First-principles data

With HSE06, we obtain for ScGa2AlO6 (Cm, #8) a calculated VBM–CBM gap of 4.42 eV.

With PBEsol0, we obtain for CdHgZn2S4 (P3m1) (+1.2% biaxial strain in the (0001) plane) a calculated VBM–CBM gap of 2.18 eV.

Calculations on Sr2HfPbO6 (P4/mmm, #123) with PBE (remark: doubtful) yield a calculated VBM–CBM gap of 0.56 eV.

With r2SCAN, we obtain for TlGeI3 (R3m, #160) (uniaxial strain ε = +1.6% along [0001]) a calculated VBM–CBM gap of 1.19 eV.

Calculations on tetragonal strontium magnesium tungstate (-3% (001) biaxial strain) with PBE0 yield a calculated VBM–CBM gap of 5.29 eV. In experiments on unstrained Sr2MgWO6 (I4/m), the optical gap is 3.6 eV (at room temperature, from the onset of optical absorption).

Calculations on ordered Sn0.75Si1.25GeC (P3m1, #156) with PBEsol yield a calculated VBM–CBM gap of 0.00 eV.

Calculations on LaSbSc2O6 (R32, #155) with PBE yield a calculated VBM–CBM gap of 1.10 eV.

With PBE0, we obtain for titanium(IV) oxide (TiO2) (Fd-3m, #227) a calculated VBM–CBM gap of 5.72 eV. In the lab, TiO2 (phase not stated) shows a band gap of 3.04 eV.

Calculations on LuBiAl2O6 (Fm-3m) with PBE0@PBE yield a calculated VBM–CBM gap of 4.65 eV.

With HSE06, we obtain for benitoite-type barium zirconium trisilicate (-3% (0001) biaxial strain) a calculated VBM–CBM gap of 6.71 eV.

Calculations on a freestanding sheet of PdTaNbS6 (biaxial strain ε∥ = +2%) with PBEsol yield a calculated VBM–CBM gap of 0.00 eV.

With PBE, we obtain for In3Ag5S4 (Cm) (remark: doubtful: it relaxed to a cell whose proportions differ from the given one's by over 8%) a calculated VBM–CBM gap of 0.34 eV.

Calculations on Rb4SnS4 (P-43m, #215) with PBE0@PBE yield a calculated VBM–CBM gap of 3.91 eV.

Calculations on hafnium trisulphide (HfS3) (P2_1/m, #11) (-3% strain along [001], no Poisson relaxation) with HSE06@PBE yield a calculated VBM–CBM gap of 1.96 eV. As measured, unstrained HfS3 (P21/m) has a band gap of 1.95 eV.

Calculations on AuNi2Sn (Amm2, #38) with PBE yield a calculated VBM–CBM gap of 0.00 eV.

With HSE06, we obtain for KLaCrO3 (C2) (+1.6% biaxial strain in the (001) plane) a calculated VBM–CBM gap of 2.35 eV.